- AuCrTe2 in P-3m1: PET-OMat-S (machine-learned potential) (remark: without LO-TO splitting) highest phonon wavenumber at q = 0 (without LO–TO splitting) 173 cm⁻¹
- sudburyite (PdSb) in P63/mmc, +4.5% biaxial strain in the (10-10) plane: MACE-MPA-0 (machine-learned potential) softest optical mode frequency at q = 0 (negative if unstable) 63.17 cm⁻¹
- DyMnGe in Pnma: DFT-PBE cell length a 7.030 Å, b lattice parameter 4.149 Å, cell parameter along the c axis 7.935 Å [observed: a = 7.037, b = 4.094, c = 8.092 Å (diffraction, on the paper's own axes)]
- K2NiF4-type dibarium stannate, +3% biaxial strain in the (001) plane, other dimensions held: DFT-PBEsol computed lowest direct bandgap 2.644 eV
- ScCu2 in I4/mmm, at 15 GPa: DFT-PBEsol volume change -9.905 %
- Ga2AlSbAs2 in I-4m2: DFT-PBEsol (remark: doubtful: the gap is so narrow that the bands may be inverted) electron effective mass 0.03 m_0
- CuIn3 in Pm-3m: DFT-PBEsol mean density of states in a window of roughly ±0.2 eV centred on EF 0.448 states/eV per atom, ⟨vF⟩ 12.65 10⁵ m/s, total energy with respect to the C2/m structure 91.12 meV atom⁻¹
- SnSiGe2 in Cm, Cm order with 61% unlike pairs: RPBE computed band gap 0.00 eV
- TaNbSi4 in P2, +2.25% shear strain between [001] and [100]: MACE-MPA-0 (machine-learned potential) E_strain 3.203 meV atom⁻¹, tangential stress 3.116 GPa
- LaZn3Si2 in P6/mmm, started as P63/mcm: MACE-MPA-0 (machine-learned potential) total energy with respect to the P6/mmm structure 0.00 meV atom⁻¹
- aurous bromide (AuBr), 2D sheet, +1.5% uniaxial strain in its plane, at right angles to a shortest lattice vector: DFT-PBEsol E_vac − E_VBM 5.27 eV
- SnSb7 in R3m, +0.5% uniaxial strain along [11-20]: DFT-PBE mean density of states in a window of roughly ±0.2 eV centred on EF 0.337 states/eV per atom, E_strain 0.184 meV atom⁻¹, σ_uniaxial (tensile > 0) 0.259 GPa
- CoCuSi2 in Pmn21: DFT-PBE density 5.867 g/cm³, average nearest-neighbor distance 2.298 Å, cell length a 3.398 Å, b lattice parameter 5.217 Å, cell parameter along the c axis 5.705 Å, mean Si-site bond distance (CN = 6) 2.388 Å
- Ca4VCr2O10 in Cm: PBE+U net spin moment 0.29 μB per atom
- HfSnO4 in Cmmm, +1% biaxial strain in the (001) plane: DFT-PBE ε(0) 18.4
- Al2GaP2As in P3m1: PBE+D3(BJ) volume 21.2 Å^3/atom
- HfTi3O8 in P2/m: GW (G0W0@PBEsol) computed band gap 3.49 eV
- CdZnCl2Br2 in Cm, +2% biaxial strain in the (100) plane: r2SCAN+D3(BJ) volume 25.6 Å^3/atom
- CdZnTe2 in P3m1: Stillinger-Weber (force field) volume 31.0 Å^3/atom
- W2MnFe in P4/mmm: LAK net spin moment 0.89 μB per atom
- half-Heusler LiInGe: DFT (LDA) (remark: doubtful) mean density of states in a window of roughly ±0.2 eV centred on EF 0.035 states/eV per atom
- Co8SiGe3 in P-6m2: DFT-r2SCAN net spin moment 0.66 μB per atom
- SiGe in P3m1: GW (G0W0@PBE) computed lowest direct bandgap 1.425 eV
- ε-dititanium nitride in P42/mnm: DFT-PBE volume 12.4 Å^3/atom [observed: volume = 12.37 Å³/atom (diffraction)]